DFT results

formula  symmetry  system  experimental value  theory  remark  result
Na$_2$In$_2$S$_3$  C2/m  -0.8% isotropic strain within the (010) plane  -  PBE  -  total energy per atom referenced to zero strain 0.752 meV atom⁻¹; mean in-plane normal stress in the tension-positive convention -0.504 GPa
w-BN  P63mc  +2.4% biaxial strain in the (0001) plane  -  PBE  -  (0001) out-of-plane strain -0.272 %
PdCu$_4$Al$_4$Sn  Cm  +1% isotropic strain within the (001) plane  -  PBEsol  doubtful: the k-mesh, or the interpolation on it, may be too coarse  average DOS within approximately ±0.2 eV of the Fermi level 0.242 states/eV per atom
HfSTe  -  two-dimensional (2D) nanosheet  -  PW91  -  average DOS within approximately ±0.2 eV of the Fermi level 0.233 states/eV per atom
ZrV  Cmmm  -  -  LDA  -  average DOS within approximately ±0.2 eV of the Fermi level 1.652 states/eV per atom; avg. Fermi velocity v$_F$ 3.719 10⁵ m/s; largest local magnetic moment (spin contribution) 0.000 μB
PtNi$_5$Si$_3$  Amm2  -  -  PET-OMat-S (machine-learned potential)  doubtful: it relaxed to a cell whose proportions differ from the given one's by over 8%  polycrystalline shear modulus in the Voigt-Reuss-Hill approximation 58.48 GPa; VRH-averaged elastic modulus E 159.0 GPa; ν$_{VRH}$ 0.359; longitudinal wave velocity of the polycrystalline aggregate 5.496 km/s; v$_t$ (polycrystal) 2.576 km/s; Debye temperature (elastic) 377.2 K
GaB$_3$N$_2$P$_2$  Amm2  external pressure of 3 GPa  -  PET-OMat-S (machine-learned potential)  -  volume per atom 10.4 A^3/atom
VNbCN  P3m1  -3% isotropic strain within the (0001) plane  -  r2SCAN  -  unit cell dimension a 2.851 Å; unit-cell parameter c 5.350 Å; theoretical density 7.489 g/cc; mean NN distance 2.086 Å; min. C–1NN distance 2.041 Å; longest C bond length in the first coordination shell 2.164 Å
Au2HgSn  P-6m2  at 1 GPa  -  LDA  -  change in cell volume -0.994 %
LiFeRhO4  Imma  -  -  PBE+U  -  enthalpy of formation -1.65 eV atom⁻¹
Sn$_3$Si  P3m1  -2% isotropic strain within the (0001) plane  -  PBE  -  (0001) out-of-plane strain 0.949 %
KMgP  P4/nmm  -3% isotropic strain within the (110) plane  -  PET-OMat-S+D3(BJ) (machine-learned potential)  -  total energy per atom referenced to zero strain 12.04 meV atom⁻¹; mean in-plane normal stress in the tension-positive convention -2.878 GPa
AuGaTe2  P4/mmm  P4/mmm order with 50% unlike pairs  -  SevenNet-l3i5 (machine-learned potential)  -  enthalpy of formation -0.13 eV atom⁻¹
Ge$_2$SiN$_4$  Pm  +1% isotropic strain within the (001) plane  -  PBEsol  -  longest N bond length in the first coordination shell 1.879 Å; (001) out-of-plane strain -0.807 %
Y3InC  Pm-3m  -2.4% biaxial strain in the (110) plane  -  PBEsol  -  total energy per atom referenced to zero strain 17.26 meV atom⁻¹; mean in-plane normal stress in the tension-positive convention -4.905 GPa
HfPtSi$_2$  Pmc2$_1$  -1.2% isotropic strain within the (010) plane  -  LDA  doubtful: it relaxed to a cell whose proportions differ from the given one's by over 8%  volume per atom 15.5 A^3/atom
α-germanium nitride  -  -2% isotropic strain within the (0001) plane  -  PBEsol  -  CBM effective mass 0.27 m_0
alpha-Ti$_3$C$_2$Si  -  -  -  SCAN  doubtful: it includes the strain energy of another functional's geometry  enthalpy of formation -0.96 eV atom⁻¹
MgSc$_2$Se$_4$ (magnesium scandium selenide)  Fd$\bar{3}$m  in the MgSc$_2$S$_4$ lattice  -  PBE  -  CBM effective mass 0.40 m_0
Mn$_2$CoPd  P4/mmm  -  -  SevenNet-l3i5 (machine-learned potential)  -  C$_{44}$ 85.33 GPa; ν$_{VRH}$ 0.332; longitudinal wave velocity of the polycrystalline aggregate 5.388 km/s; v$_t$ (polycrystal) 2.700 km/s; Debye temperature (elastic) 378.6 K
NbMoN$_2$  P$\bar{6}$  -  -  PBE  -  average DOS within approximately ±0.4 eV of the Fermi level 0.481 states/eV per atom
MgZnO2  Cm  -  MgZnO2 (alloy, P63mc): band gap = 4.5 eV (film)  HSE06@PBE  -  calculated direct band gap 3.625 eV
β-silicon tetrabromide  -  external pressure of 1.5 GPa  -  r²SCAN+D3(BJ)  -  longest Br bond length in the first coordination shell 2.189 Å; change in cell volume -12.06 %
Nb$_3$Ti$_2$N$_5$  I4/mmm  -  -  PET-OMat-S (machine-learned potential)  -  volume per atom 10.5 A^3/atom